Computed values

r2SCAN+rVV10 predicts that KCrVO₆ (P-1, no. 2) has an atomic volume of 15.7 Å3/atom.

r2SCAN predicts that magnesium molybdate (MgMoO₄) (Cmcm, no. 63) has an atomic volume of 13.1 Å3/atom. Measurements on MgMoO4 (C2/m) find a volume of 13.23 Å³/atom (293 K, diffraction).

r2SCAN predicts that Na₄Ni₃MnO₈ (R-3m, no. 166) has an atomic volume of 9.9 Å3/atom.

r2SCAN predicts that NaLuO₂ (I4₁/amd, no. 141) has an atomic volume of 12.7 Å3/atom.

r2SCAN+rVV10 gives tantalum tetratelluride (TaTe₄) (P4/mcc, no. 124) an atomic volume of 29.4 Å3/atom. In the lab, TaTe4 (P4cc) shows a volume of 28.89 Å³/atom (diffraction).

r2SCAN+U gives CrRhTeO6 (P42nm) an atomic volume of 10.7 Å3/atom.

r2SCAN+U predicts that NaMo₂O₄ (P-1, no. 2) has an atomic volume of 13.5 Å3/atom.

r2SCAN gives K₂AgP (Cmcm, no. 63) an atomic volume of 28.1 Å3/atom. In the lab, K2AgP (Cmcm) shows a volume of 28.14 Å³/atom (diffraction).

r2SCAN+rVV10 predicts that Li2MgSn (F-43m) has an atomic volume of 19.2 Å3/atom.

PBE predicts that RbLiO (Pnma) has an atomic volume of 17.8 Å3/atom. Experiment gives it a volume of 17.11 Å³/atom (diffraction).

r2SCAN+U predicts that Fe₉NbO₁₆ (Pc, no. 7) has an atomic volume of 10.4 Å3/atom.

r2SCAN gives KMnZnAs₂ (I-4m2, no. 119) an atomic volume of 23.3 Å3/atom.

r2SCAN+U predicts that manganese(VI) oxide (MnO₃) (Pm-3m, no. 221) (non-spin-polarized) has an atomic volume of 11.1 Å3/atom.

r2SCAN gives Eu₂Pd₃AuGa₄ (P-4m2, no. 115) an atomic volume of 19.8 Å3/atom.

r2SCAN+rVV10 gives K₈Li₈Cd₃S₁₁ (P3m1, no. 156) an atomic volume of 22.6 Å3/atom.

r2SCAN predicts that K3RuO5 (P63mc) has an atomic volume of 18.6 Å3/atom.

r2SCAN+rVV10 predicts that CuAlP₂Se₆ (P31c, no. 159) has an atomic volume of 23.1 Å3/atom.

r2SCAN gives LaNiGe₂ (Cmcm, no. 63) an atomic volume of 19.3 Å3/atom.

r2SCAN+U predicts that HgBe₃CrCl₈ (C2, no. 5) has an atomic volume of 23.4 Å3/atom.

r2SCAN predicts that KTbO₂ (R-3m, no. 166) has an atomic volume of 16.2 Å3/atom.

r2SCAN gives SmAgB₄O₈ (P2₁2₁2, no. 18) an atomic volume of 11.4 Å3/atom.

r2SCAN+U predicts that iron monoxide (FeO) (I4/mmm, no. 139) has an atomic volume of 10.4 Å3/atom. As measured, FeO (R-3m) has a volume of 10.04 Å³/atom (12 K, diffraction).

PBEsol predicts that ordered Hf₀.₅Zr₀.₅Co (Fm-3m, no. 225) has an atomic volume of 15.2 Å3/atom.

PBE gives TaSCl (R3m, no. 160) an atomic volume of 21.6 Å3/atom.

r2SCAN predicts that IrBi2 (P21/c) has an atomic volume of 25.7 Å3/atom.

r2SCAN+rVV10 gives ordered PbTe₀.₅Se₀.₅ (R-3m, no. 166) an atomic volume of 31.6 Å3/atom.

r2SCAN+U gives CsMnF₄ (P4/mbm, no. 127) an atomic volume of 17.0 Å3/atom. When CsMnF4 (P4/nmm) is measured, the volume is 16.66 Å³/atom (diffraction).

r2SCAN+U gives manganous chloride (MnCl₂) (Pbcn, no. 60) an atomic volume of 22.2 Å3/atom.

r2SCAN gives Sr2YRuO6 (P21/c) an atomic volume of 13.7 Å3/atom.

r2SCAN gives Ba2ZnWO6 (P63mc) an atomic volume of 14.0 Å3/atom. As measured, Ba2ZnWO6 (Fm-3m) has a volume of 13.37 Å³/atom (diffraction).

r2SCAN+U predicts that MnV2O5 (Cc) has an atomic volume of 10.5 Å3/atom.

r2SCAN gives K2Mn5O10 (C2/m) an atomic volume of 11.3 Å3/atom.